Q: What does PET-OMat-S (machine-learned potential) give for GeSiO4 (space group Cmmm, no. 65)?
A: The modulus of rigidity (Hill average) is 141.1 GPa and the E_VRH is 351.6 GPa.

Q: What does PET-OMat-S (machine-learned potential) give for Mg2Cd2SSeTe2 (space group Pmm2, no. 25)?
A: The modulus of rigidity (Hill average) is 14.38 GPa, the E_VRH is 38.54 GPa, the Poisson's ratio (Hill) is 0.340, the longitudinal sound speed in the polycrystalline material is 3.699 km/s, the transverse sound velocity vt of the polycrystalline aggregate is 1.822 km/s and the Debye temperature from elastic constants is 194.6 K.

Task: estimate the SevenNet-0 (machine-learned potential) result for Ag (space group Fm-3m).
Answer: modulus of rigidity (Hill average) 15.75 GPa, E_VRH 44.68 GPa, C11 104.2 GPa, C12 84.42 GPa, C44 21.50 GPa and Poisson's ratio (Hill) 0.418
Experimentally, Ag (Fm-3m) has a shear modulus of 27 GPa, a Young's modulus of 82.7 GPa (293 K, isotropic aggregate), a C11 of 124 GPa (single crystal, 300 K), a C12 of 89.4 GPa (single crystal), a C44 of 46 GPa (fcc, single crystal) and a Poisson's ratio of 0.37 (fcc, annealed).

Q: What does GFN1-xTB (tight binding) give for wurtzite GaP (space group P6_3mc, no. 186)?
A: The modulus of rigidity (Hill average) is 37.88 GPa, the E_VRH is 96.05 GPa, the C11 is 124.2 GPa, the C12 is 48.20 GPa, the C13 is 32.27 GPa and the C33 is 146.3 GPa.
In the lab, GaP (F-43m) shows a shear modulus of 55.3 GPa (isotropic average of measured elastic constants) and a Young's modulus of 140 GPa.